formula	symmetry	system	method	remark	result	experimental value
CsCl-type YZn	-	-	PET-OMAD-S (machine-learned potential)	-	average volume per atom 22 Å³/atom	volume 22.90 Å³/atom (diffraction)
rhombohedral MgHgSnGeO$_{6}$	R3	-	PBEsol	-	calculated VBM–CBM gap 1.3 eV	-
ST12 Ge	-	-	r2SCAN	-	average volume per atom 21 Å³/atom	volume 20.45 Å³/atom (diffraction)
BiSb3Se3Te3	R3m	-	PET-OMAD-S+D3(BJ) (machine-learned potential)	-	average volume per atom 28 Å³/atom	-
cubic ZrOs	Pm-3m	-	PBEsol	-	average volume per atom 17 Å³/atom	volume 17.37 Å³/atom (diffraction)
SnO2	P42/nmc	-	GW (G₀W₀@PBE)	-	calculated E$_{g}$^dir 2.117 eV	SnO2 (P42/mnm): band gap 3.5 eV (approximate)
trigonal CuCo	P3m1	-	PBE	-	formation enthalpy 0.1 eV per atom	-
tetragonal KNaAl$_{2}$Te$_{4}$	I422	-1.5% strain applied along the [001] axis	r2SCAN	without LO-TO splitting	highest phonon wavenumber at q = 0 (without LO–TO splitting) 348 cm⁻¹	-
PbMgSe2	Cm	-	LDA	doubtful: this method may have relaxed the cell to another structure than the given one	calculated VBM–CBM gap 0.2 eV	-
monoclinic Zr$_{2}$SiGe$_{3}$N$_{8}$	Cm	-	HSE06@PBE	-	calculated E$_{g}$^dir 2.144 eV	-
Sb$_{2}$Se$_{2}$Te	-	sheet, ε$_{biax}$ = -0.8% in plane	LDA	doubtful	ionization potential (IP) 5.6 eV	-
tetragonal Mo$_{2}$Ga$_{5}$	P4/mbm	shear strain of +5.4% between the [100] and [001] directions	PBE	-	average nearest-neighbor distance 2.687 Å; minimum distance from Mo to its nearest neighbors 2.658 Å; longest Mo bond length in the first coordination shell 2.870 Å	-